Computed values

1. rock-salt BaO [No. 225], (001)-plane biaxial strain: +2.4%: r2SCAN mass per unit volume 5.794 g cm⁻³, average distance from each atom to its closest neighbor 2.727 angstrom, minimum distance from O to its nearest neighbors 2.727 angstrom, distance from O to its farthest first-shell neighbor 2.839 angstrom, lattice strain Δd/d0 of the (001) planes -1.641 % [observed: unstrained BaO (rock salt, Fm-3m): density 6.001 g/cm³ (296 K, X-ray density)]
2. CsAgPdO₂ [No. 12]: PBEsol mass per unit volume 7.384 g cm⁻³, average distance from each atom to its closest neighbor 2.241 angstrom, a-axis length 9.102 angstrom, b lattice parameter 6.171 angstrom, unit-cell edge length c 6.099 angstrom, cell angle beta (conventional cell) 95.32 °
3. LuInOSe₂ [No. 129]: r2SCAN mass per unit volume 7.458 g cm⁻³, average distance from each atom to its closest neighbor 2.456 angstrom, a-axis length 3.903 angstrom, unit-cell edge length c 13.55 angstrom, mean distance between the lutetium site and the 4 closest atoms 2.222 angstrom
4. Cu₂CdHfS₂Se₂ [No. 42]: r2SCAN mass per unit volume 5.872 g cm⁻³, average distance from each atom to its closest neighbor 2.385 angstrom, a-axis length 8.063 angstrom, b lattice parameter 8.108 angstrom, unit-cell edge length c 11.07 angstrom, mean distance between the hafnium site and the 4 closest atoms 2.467 angstrom
5. K₂PbSe₂O₈ [No. 166]: HSE06 mass per unit volume 4.652 g cm⁻³, average distance from each atom to its closest neighbor 1.869 angstrom, a-axis length 5.762 angstrom, unit-cell edge length c 21.28 angstrom, mean Se–neighbor distance (4 nearest neighbors) 1.640 angstrom [observed: a = 5.706, c = 21.134 Å (298 K, powder X-ray diffraction)]
6. SrZrO3 [R3c]: PBEsol mass per unit volume 5.482 g cm⁻³, average distance from each atom to its closest neighbor 2.158 angstrom, a-axis length 5.806 angstrom, unit-cell edge length c 14.12 angstrom, mean distance between the zirconium site and the 6 closest atoms 2.089 angstrom [observed: SrZrO3 (perovskite, Pnma): density 5.458 g/cm³ (from unit-cell volume)]
7. Al5P3As2 [I-4m2]: r2SCAN mass per unit volume 2.931 g cm⁻³, average distance from each atom to its closest neighbor 2.394 angstrom, a-axis length 3.927 angstrom, unit-cell edge length c 27.76 angstrom, mean distance between the aluminum site and the 4 closest atoms 2.405 angstrom
8. CrFe₂I₆ [No. 12]: r2SCAN+rVV10 mass per unit volume 5.357 g cm⁻³, average distance from each atom to its closest neighbor 2.717 angstrom, a-axis length 19.30 angstrom, b lattice parameter 3.858 angstrom, unit-cell edge length c 7.998 angstrom, cell angle beta (conventional cell) 105.6 °
9. Rb2HgSiSe4 [I-42m]: HSE06 mass per unit volume 4.907 g cm⁻³, average distance from each atom to its closest neighbor 2.642 angstrom, a-axis length 8.365 angstrom, unit-cell edge length c 6.920 angstrom, mean distance between the rubidium site and the 14 closest atoms 3.761 angstrom
10. TaVSi₂P₂ [No. 99]: r2SCAN mass per unit volume 6.842 g cm⁻³, average distance from each atom to its closest neighbor 2.485 angstrom, a-axis length 3.366 angstrom, unit-cell edge length c 7.497 angstrom, mean distance between the phosphorus site and the 9 closest atoms 2.700 angstrom
11. Nb₉Fe₂Ru [No. 12]: PBEsol mass per unit volume 9.166 g cm⁻³, average distance from each atom to its closest neighbor 2.722 angstrom, a-axis length 8.969 angstrom, b lattice parameter 6.317 angstrom, unit-cell edge length c 7.065 angstrom, cell angle beta (conventional cell) 108.3 °
12. FrBiCl₆ [No. 148]: r2SCAN mass per unit volume 4.114 g cm⁻³, average distance from each atom to its closest neighbor 2.657 angstrom, a-axis length 9.879 angstrom, unit-cell edge length c 9.237 angstrom, first-shell ⟨d⟩ at the Cl site 2.501 angstrom
13. Sc₂InGaN₄ [No. 166]: PBEsol mass per unit volume 6.183 g cm⁻³, average distance from each atom to its closest neighbor 2.216 angstrom, a-axis length 3.182 angstrom, unit-cell edge length c 30.36 angstrom, mean distance between the gallium site and the 6 closest atoms 2.181 angstrom
14. ZnSiF₆ [No. 148]: r2SCAN mass per unit volume 3.902 g cm⁻³, average distance from each atom to its closest neighbor 1.734 angstrom, a-axis length 4.871 angstrom, unit-cell edge length c 12.89 angstrom, mean distance between the zinc site and the 6 closest atoms 2.024 angstrom
15. Sn₂TiSiO₆ [No. 146]: r2SCAN+rVV10 mass per unit volume 4.747 g cm⁻³, average distance from each atom to its closest neighbor 1.870 angstrom, a-axis length 4.899 angstrom, unit-cell edge length c 20.67 angstrom, mean distance between the titanium site and the 6 closest atoms 1.941 angstrom
16. Ca₃MgCuAg [No. 139]: r2SCAN mass per unit volume 3.341 g cm⁻³, average distance from each atom to its closest neighbor 3.182 angstrom, a-axis length 5.095 angstrom, unit-cell edge length c 24.19 angstrom, mean Ag–neighbor distance (8 nearest neighbors) 3.129 angstrom, mean Cu–neighbor distance (8 nearest neighbors) 3.130 angstrom
17. Al₂GaSbAs₂ [No. 1]: HSE06 mass per unit volume 4.398 g cm⁻³, average distance from each atom to its closest neighbor 2.492 angstrom, a-axis length 7.130 angstrom, b lattice parameter 7.131 angstrom, unit-cell edge length c 7.918 angstrom, mean Sb–neighbor distance (4 nearest neighbors) 2.635 angstrom
18. Ti2TaIn [P4/mmm]: PBEsol mass per unit volume 9.150 g cm⁻³, average distance from each atom to its closest neighbor 2.811 angstrom, a-axis length 3.323 angstrom, unit-cell edge length c 6.436 angstrom, mean distance between the indium site and the 14 closest atoms 3.082 angstrom
19. ZnIn2Te4 [R3m]: r2SCAN+D3(BJ) mass per unit volume 5.848 g cm⁻³, average distance from each atom to its closest neighbor 2.755 angstrom, a-axis length 4.335 angstrom, unit-cell edge length c 42.15 angstrom, first-shell ⟨d⟩ at the Te site 2.836 angstrom [observed: ZnIn2Te4 (defect chalcopyrite, I-4): density 5.83 g/cm³]
20. MoWTi₂Si₄ [No. 25]: r2SCAN mass per unit volume 6.841 g cm⁻³, average distance from each atom to its closest neighbor 2.571 angstrom, a-axis length 2.949 angstrom, b lattice parameter 7.815 angstrom, unit-cell edge length c 5.138 angstrom, mean distance between the molybdenum site and the 12 closest atoms 2.753 angstrom
21. In₇P₂As₅ [No. 160]: r2SCAN mass per unit volume 5.312 g cm⁻³, average distance from each atom to its closest neighbor 2.606 angstrom, a-axis length 4.279 angstrom, unit-cell edge length c 73.33 angstrom, mean distance between the indium site and the 4 closest atoms 2.620 angstrom
22. CsK2Al3Bi3H3 [R3]: HSE06 mass per unit volume 4.559 g cm⁻³, average distance from each atom to its closest neighbor 2.214 angstrom, a-axis length 7.800 angstrom, unit-cell edge length c 19.12 angstrom, mean Cs–neighbor distance (3 nearest neighbors) 2.906 angstrom, mean K–neighbor distance (3 nearest neighbors) 2.714 angstrom
23. IrB [No. 63]: r2SCAN mass per unit volume 16.23 g cm⁻³, average distance from each atom to its closest neighbor 2.068 angstrom, a-axis length 3.233 angstrom, b lattice parameter 7.241 angstrom, unit-cell edge length c 3.551 angstrom, mean distance between the iridium site and the 7 closest atoms 2.340 angstrom
24. ScAu₂AgGa₂ [No. 164]: r2SCAN mass per unit volume 10.75 g cm⁻³, average distance from each atom to its closest neighbor 2.705 angstrom, a-axis length 4.453 angstrom, unit-cell edge length c 6.174 angstrom, mean distance between the scandium site and the 14 closest atoms 3.017 angstrom
25. BaPb2 [P-3m1]: r2SCAN mass per unit volume 8.029 g cm⁻³, average distance from each atom to its closest neighbor 3.249 angstrom, a-axis length 4.924 angstrom, unit-cell edge length c 5.434 angstrom, mean distance between the lead site and the 3 closest atoms 3.111 angstrom
26. Ga₄AsP₃ [No. 8]: r2SCAN mass per unit volume 4.451 g cm⁻³, average distance from each atom to its closest neighbor 2.369 angstrom, a-axis length 14.45 angstrom, b lattice parameter 3.879 angstrom, unit-cell edge length c 6.717 angstrom, cell angle beta (conventional cell) 117.7 °
27. Ba₂Ag [No. 38]: r2SCAN mass per unit volume 4.471 g cm⁻³, average distance from each atom to its closest neighbor 3.453 angstrom, a-axis length 5.163 angstrom, b lattice parameter 4.394 angstrom, unit-cell edge length c 12.53 angstrom, mean distance between the silver site and the 7 closest atoms 3.465 angstrom
28. Cs₃AuBr₂ [No. 139]: HSE06 mass per unit volume 4.167 g cm⁻³, average distance from each atom to its closest neighbor 3.671 angstrom, a-axis length 5.215 angstrom, unit-cell edge length c 22.14 angstrom, mean distance between the bromine site and the 6 closest atoms 3.684 angstrom
29. Ta₂AgPd₃ [No. 6]: PBEsol mass per unit volume 13.96 g cm⁻³, average distance from each atom to its closest neighbor 2.717 angstrom, a-axis length 4.816 angstrom, b lattice parameter 4.602 angstrom, unit-cell edge length c 4.862 angstrom, cell angle beta (conventional cell) 119.4 °
30. PtIn [No. 194]: r2SCAN mass per unit volume 12.65 g cm⁻³, average distance from each atom to its closest neighbor 2.750 angstrom, a-axis length 4.108 angstrom, unit-cell edge length c 5.570 angstrom, mean distance between the indium site and the 6 closest atoms 2.750 angstrom
31. Cs₃TaO₂S₂ [No. 44]: PBEsol mass per unit volume 3.932 g cm⁻³, average distance from each atom to its closest neighbor 2.402 angstrom, a-axis length 6.616 angstrom, b lattice parameter 10.87 angstrom, unit-cell edge length c 7.936 angstrom, mean distance between the tantalum site and the 2 closest atoms 1.816 angstrom
32. SiSe₂ [No. 92]: r2SCAN mass per unit volume 4.686 g cm⁻³, average distance from each atom to its closest neighbor 2.378 angstrom, a-axis length 6.133 angstrom, unit-cell edge length c 7.011 angstrom, mean distance between the silicon site and the 4 closest atoms 2.383 angstrom [observed: SiSe2 (phase not stated): density 3.665 g/cm³]